DFT results

According to DFT-PBE, NiSb2 (space group Pnnm) has a ρ of 7.742 g/cm³, an average nearest-neighbor distance of 2.557 Å, a lattice parameter along the a axis of 5.252 Å, a unit-cell parameter b of 6.366 Å, a c-axis length of 3.878 Å and an average nearest-neighbor distance at the 6-coordinate Ni site of 2.583 Å. In the lab, it shows a density of 7.979 g/cm³ (marcasite, 298 K) and a = 5.17, b = 6.31, c = 3.83 Å (on the paper's own axes).

At the DFT-PBE level, K2NbBiO6 (space group Fm-3m, #225) shows a ρ of 5.642 g/cm³, an average nearest-neighbor distance of 2.192 Å, a lattice parameter along the a axis of 8.245 Å and an average nearest-neighbor distance at the 3-coordinate K site of 2.916 Å.

According to DFT-PBEsol, HfTiAl3C4 (space group P-6m2, #187) has a ρ of 5.888 g/cm³, an average nearest-neighbor distance of 2.064 Å, a lattice parameter along the a axis of 3.277 Å, a c-axis length of 21.55 Å and an average nearest-neighbor distance at the 6-coordinate Ti site of 2.281 Å.

According to DFT-PBE, TlAlH4 (space group C2/c, #15) has a ρ of 5.443 g/cm³, an average nearest-neighbor distance of 1.849 Å, a lattice parameter along the a axis of 12.52 Å, a unit-cell parameter b of 4.817 Å, a c-axis length of 5.014 Å and an interaxial angle β in the conventional cell of 108.2 deg.